Crystal & Space group & Case & Method & Remark & Result & observed \\
\hline
hexagonal MoTaS$_{2}$Se$_{2}$ & P$\bar{6}$m2 & +3% shear, axes [11$\bar{2}$0] and [1$\bar{1}$00] & DFT-LDA & - & mean density of states in a window of roughly ±0.2 eV centred on E$_{F}$ 0.443 states/eV per atom & - \\
trigonal TiSeTe & P3m1 & - & PBE+D3(BJ) & - & mean density of states in a window of roughly ±0.2 eV centred on E$_{F}$ 0.424 states/eV per atom; G$_{H}$ 26.87 GPa; E$_{VRH}$ 65.63 GPa; C11 96.64 GPa; C12 24.92 GPa; C13 17.28 GPa & - \\
orthorhombic Ru$_{7}$Pt$_{3}$ & Amm2 & under uniaxial strain of +2.4% in the [001] direction, other dimensions fixed & DFT-LDA & - & mean density of states in a window of roughly ±0.2 eV centred on E$_{F}$ 1.051 states/eV per atom & - \\
HfCrSb2 & P-3m1 & on the lattice of TiCrSb2 & GGA-PBE & - & mean density of states in a window of roughly ±0.2 eV centred on E$_{F}$ 0.466 states/eV per atom; Fermi velocity averaged over the Fermi surface 2.971 10⁵ m/s; spin polarization around the Fermi energy -0.62 %; maximum spin magnetic moment on a single atom 2.180 Bohr magnetons & - \\
AgInSe2 & P4/nmm & -1.5% biaxial strain in the (001) plane & RPBE & - & mean density of states in a window of roughly ±0.2 eV centred on E$_{F}$ 0.262 states/eV per atom & - \\
cubic LuIn$_{3}$ & Pm$\bar{3}$m & -3.6% (001) biaxial strain & DFT-LDA & - & mean density of states in a window of roughly ±0.2 eV centred on E$_{F}$ 0.437 states/eV per atom & - \\
beta-V$_{2}$N & P$\bar{3}$1m & uniaxial strain ε = -1% along [11$\bar{2}$0] & GGA-PBEsol & - & mean density of states in a window of roughly ±0.2 eV centred on E$_{F}$ 0.538 states/eV per atom; E$_{strained}$ − E$_{unstrained}$ 1.216 meV/atom; σ (uniaxial, tension positive) -3.713 GPa & - \\
W3Mo & R-3m & - & rSCAN & - & mean density of states in a window of roughly ±0.2 eV centred on E$_{F}$ 0.442 states/eV per atom; Fermi velocity averaged over the Fermi surface 8.266 10⁵ m/s & - \\
rhombohedral MoSn$_{2}$Se$_{6}$ & R$\bar{3}$ & in the unit cell of MoSn$_{2}$S$_{6}$ & rev-vdW-DF2 & - & mean density of states in a window of roughly ±0.2 eV centred on E$_{F}$ 0.403 states/eV per atom & - \\
rhombohedral NiRhCo$_{2}$ & R$\bar{3}$m & - & GGA-PBE & - & mean density of states in a window of roughly ±0.2 eV centred on E$_{F}$ 1.308 states/eV per atom; Fermi velocity averaged over the Fermi surface 2.942 10⁵ m/s; spin polarization around the Fermi energy -51.41 %; maximum spin magnetic moment on a single atom 1.810 Bohr magnetons & - \\
SnCSi6 & R3m & - & r²SCAN & - & mean density of states in a window of roughly ±0.2 eV centred on E$_{F}$ 0.057 states/eV per atom & - \\
orthorhombic FeNiB & Ima2 & at 16 GPa & GGA-PBEsol & - & mean density of states in a window of roughly ±0.2 eV centred on E$_{F}$ 0.767 states/eV per atom; spin polarization around the Fermi energy -31.26 %; maximum spin magnetic moment on a single atom 1.633 Bohr magnetons & - \\
monoclinic ordered Hf$_{0.8}$Ti$_{0.2}$N & C2/m & +3% shear, axes [010] and [001] & GGA-PBE & - & mean density of states in a window of roughly ±0.2 eV centred on E$_{F}$ 0.366 states/eV per atom; E$_{strained}$ − E$_{unstrained}$ 6.015 meV/atom; shear stress τ 5.624 GPa & - \\
MnCoAs & P4/nmm & - & GGA-PBE & doubtful & mean density of states in a window of roughly ±0.2 eV centred on E$_{F}$ 0.326 states/eV per atom; spin polarization around the Fermi energy -17.72 % & - \\
In2SbBr & P-6m2 & - & rev-vdW-DF2 & - & mean density of states in a window of roughly ±0.2 eV centred on E$_{F}$ 0.301 states/eV per atom & - \\
trigonal WZrSe$_{4}$ & P3m1 & - & rev-vdW-DF2 & - & mean density of states in a window of roughly ±0.2 eV centred on E$_{F}$ 0.348 states/eV per atom & - \\
rhombohedral NbCu & R$\bar{3}$m & - & TPSS & - & mean density of states in a window of roughly ±0.2 eV centred on E$_{F}$ 0.900 states/eV per atom; Fermi velocity averaged over the Fermi surface 5.220 10⁵ m/s & - \\
Sc2YGaAs4 & Pmmm & at 5 GPa & rSCAN & - & mean density of states in a window of roughly ±0.2 eV centred on E$_{F}$ 0.142 states/eV per atom & - \\
AuAg2Sn & Ama2 & - & GGA-PBEsol & - & mean density of states in a window of roughly ±0.2 eV centred on E$_{F}$ 0.271 states/eV per atom & - \\
trigonal RuNi$_{2}$Si$_{6}$ & P$\bar{3}$m1 & - & rSCAN & - & mean density of states in a window of roughly ±0.2 eV centred on E$_{F}$ 0.244 states/eV per atom & - \\
trigonal Hf$_{3}$S$_{2}$Se$_{3}$Te & P3m1 & +1.2% (0001) biaxial strain & PBE+D3(BJ) & doubtful & mean density of states in a window of roughly ±0.2 eV centred on E$_{F}$ 0.145 states/eV per atom & - \\
MnFe2Ni & P4/mmm & -2% uniaxial strain along [001] & DFT-LDA & doubtful & mean density of states in a window of roughly ±0.2 eV centred on E$_{F}$ 1.351 states/eV per atom; Fermi velocity averaged over the Fermi surface 2.826 10⁵ m/s; spin polarization around the Fermi energy -3.25 %; maximum spin magnetic moment on a single atom 1.154 Bohr magnetons; E$_{strained}$ − E$_{unstrained}$ 3.168 meV/atom; σ (uniaxial, tension positive) -5.179 GPa & - \\
tetragonal TiNb$_{3}$Ru$_{4}$ & P4/mmm & -2.4% (001) biaxial strain & GGA-PBEsol & - & mean density of states in a window of roughly ±0.2 eV centred on E$_{F}$ 1.121 states/eV per atom & - \\
trigonal ScMn$_{2}$Sb$_{2}$ & P$\bar{3}$m1 & -2.4% (0001) biaxial strain & AM05 & - & mean density of states in a window of roughly ±0.2 eV centred on E$_{F}$ 0.884 states/eV per atom; maximum spin magnetic moment on a single atom 3.309 Bohr magnetons & - \\
MoReS$_{4}$ & - & sheet & RPBE & - & mean density of states in a window of roughly ±0.2 eV centred on E$_{F}$ 0.544 states/eV per atom & - \\
tetragonal La$_{2}$MoSbS$_{2}$ & P$\bar{4}$m2 & - & optB88-vdW & - & mean density of states in a window of roughly ±0.2 eV centred on E$_{F}$ 0.768 states/eV per atom & - \\
Zr2MoN3 & P-3m1 & -2.4% uniaxial strain along [0001] & r²SCAN+rVV10 & - & mean density of states in a window of roughly ±0.2 eV centred on E$_{F}$ 0.508 states/eV per atom & - \\
cubic PdS & Fm$\bar{3}$m & - & DFT-LDA & - & mean density of states in a window of roughly ±0.2 eV centred on E$_{F}$ 0.571 states/eV per atom; Fermi velocity averaged over the Fermi surface 8.871 10⁵ m/s & - \\
trigonal Mn$_{3}$PtCu$_{2}$Sb$_{3}$ & P3m1 & - & GGA-PBE & - & mean density of states in a window of roughly ±0.2 eV centred on E$_{F}$ 0.392 states/eV per atom; spin polarization around the Fermi energy -11.38 %; maximum spin magnetic moment on a single atom 3.871 Bohr magnetons & - \\
tetragonal RuCoAl$_{2}$ & P4/mmm & at 3 GPa & GGA-PBE & - & mean density of states in a window of roughly ±0.2 eV centred on E$_{F}$ 0.552 states/eV per atom; Fermi velocity averaged over the Fermi surface 3.980 10⁵ m/s & - \\
FeF2 & P42/mnm & +2% uniaxial strain along [110] & GGA-PBEsol & not the ground state & mean density of states in a window of roughly ±0.2 eV centred on E$_{F}$ 0.471 states/eV per atom; spin polarization around the Fermi energy -100 %; maximum spin magnetic moment on a single atom 3.669 Bohr magnetons; E$_{strained}$ − E$_{unstrained}$ 2.274 meV/atom; σ (uniaxial, tension positive) 3.686 GPa & unstrained FeF2 (rutile, P42/mnm): ordered moment = 3.93 μB (single crystal, for Fe, high-energy nonresonant magnetic x-ray diffraction) \\
Ge-IV & - & - & GFN1-xTB (tight binding) & - & mean density of states in a window of roughly ±0.2 eV centred on E$_{F}$ 0.175 states/eV per atom; G$_{H}$ 33.42 GPa; E$_{VRH}$ 85.20 GPa; energy relative to the diamond cubic phase 136.2 meV/atom; Poisson's ratio (Voigt–Reuss–Hill average) 0.275; hardness (Vickers, empirical estimate) 5.047 GPa & Ge (Fd-3m): shear modulus = 55 GPa (polycrystal, 298 K), Young's modulus = 138 GPa, Poisson's ratio = 0.207 (isotropic average of measured elastic constants), Knoop hardness = 750 kgf/mm² \\